DFT results

Experimentally, CuO (monoclinic tenorite, C2/c) has a highest zone-centre phonon of 633.5 cm⁻¹ (powder, in situ Raman). According to r²SCAN, copper monoxide (R3m, No. 160) (remark: without LO-TO splitting) has a highest-frequency Γ mode without LO–TO splitting of 441 cm^-1.

According to HSE06+D3(BJ), MgAcGeBr (R-3m) has a V/N of 29.4 Å³/atom.

According to TM, intermetallic BaAuZnIn (R3m, No. 160) has a density of electronic states g(E) within roughly 0.2 eV on either side of the Fermi level of 0.782 states/eV per atom and an average electron speed at the Fermi level of 3.849 10⁵ m/s.

At the SCAN+rVV10 level, Ge₂Si₅C (Amm2, No. 38) shows a V/N of 18.0 Å³/atom.

According to r²SCAN, intermetallic RhPdZnAl (P4mm, No. 99) (+1.5% uniaxial strain parallel to [110]) has a wavenumber of the lowest-lying optical phonon at the Brillouin zone centre (negative if imaginary) of 117.9 cm^-1.

At the PBEsol level, GaAl₂PBi₂ (P3m1, No. 156) shows a C33 of 102.9 GPa, a C44 of 22.46 GPa, a Poisson's ratio (Hill) of 0.290, a longitudinal wave velocity of the polycrystalline aggregate of 3.792 km/s, a transverse acoustic velocity vT in polycrystalline form of 2.061 km/s and a ΘD (elastic) of 225.8 K.

At the PET-MAD-S 1.6+D3(BJ) (machine-learned potential) level, Ag₂ZrCl₆ (silver zirconium chloride) (R3̄, No. 148) (-1% (0001) biaxial strain) shows a wavenumber of the lowest-lying optical phonon at the Brillouin zone centre (negative if imaginary) of 37.92 cm^-1.

According to PBEsol+D3(BJ), GaSrPO (P3m1, No. 156) has a formation energy from the elements of -1.64 eV atom⁻¹.

At the HSE06 level, intermetallic PtPd₂ (P3̄m1, No. 164) (+2% (0001) biaxial strain) (remark: without LO-TO splitting) shows a highest-frequency Γ mode without LO–TO splitting of 196 cm^-1.

At the SCAN level, ordered Mg₂Ge₀.₅Sn₀.₅ (R3̄m, No. 166) (remark: doubtful: it includes the strain energy of another functional's geometry) shows a formation energy from the elements of -0.25 eV atom⁻¹.

At the PBEsol level, Sc₃Te₂Se (P3̄m1, No. 164) (-3% uniaxial strain parallel to [0001]) shows a density of electronic states g(E) within roughly 0.2 eV on either side of the Fermi level of 0.699 states/eV per atom, an elastic strain energy of 3.364 meV atom⁻¹ and a uniaxial stress (+ tensile, − compressive) of -1.611 GPa.

According to mBJ, YGeNO₂ (Imma, No. 74) has a me* of 0.73 m_0.

At the PBEsol level, Hf3ZnCd2Ga6 (C2/m) shows a formation energy from the elements of -0.34 eV atom⁻¹.

According to MACE-MPA-0 (machine-learned potential), ordered Sc₀.₇₅In₀.₂₅N (P4/mmm, No. 123) (+1% uniaxial strain parallel to [001]) has an elastic strain energy of 0.957 meV atom⁻¹ and a uniaxial stress (+ tensile, − compressive) of 2.525 GPa.

According to LDA, HgBr₃ (mercury bromide) (C2, No. 5) (remark: doubtful: it includes the strain energy of another functional's geometry) has a formation energy from the elements of -0.62 eV atom⁻¹.

At the r²SCAN level, orthorhombic yttrium indate shows a wavenumber of the lowest-lying optical phonon at the Brillouin zone centre (negative if imaginary) of 46.12 cm^-1, an average ε∞ of 4.222 and a direction-averaged n(0) of 2.055.

At the r²SCAN level, intermetallic CaEu₃Sn₈ (P3̄m1, No. 164) shows a formation energy from the elements of -0.57 eV atom⁻¹.

At the PBEsol level, stannite-type copper cadmium tin selenide shows a formation energy from the elements of -0.34 eV atom⁻¹.

According to rVV10, NiS₆F₂ (C2/m, No. 12) (remark: without LO-TO splitting) has a highest-frequency Γ mode without LO–TO splitting of 579 cm^-1.

According to PBEsol, In₂SeCl₄ (I4/mmm, No. 139) has a calculated band gap of 1.19 eV.

According to PBEsol, SrLaYF₈ (strontium lanthanum yttrium fluoride) (C2, No. 5) (remark: doubtful: the cell and its end members may not have kept one structure) has an energy relative to the composition-weighted average of SrY₂F₈ and SrLa₂F₈ in their C2/m forms of 8.655 meV atom⁻¹.

At the PBEsol level, intermetallic Sc₃OsRuAu (I4/mmm, No. 139) shows a formation energy from the elements of -0.63 eV atom⁻¹.

At the PBEsol level, barium hexafluoronickelate(IV) (R3̄, No. 148) (remark: without LO-TO splitting) shows a highest-frequency Γ mode without LO–TO splitting of 654 cm^-1.

According to LDA, ZrHfCB (P4/mmm, No. 123) (remark: without LO-TO splitting) has a highest-frequency Γ mode without LO–TO splitting of 598 cm^-1.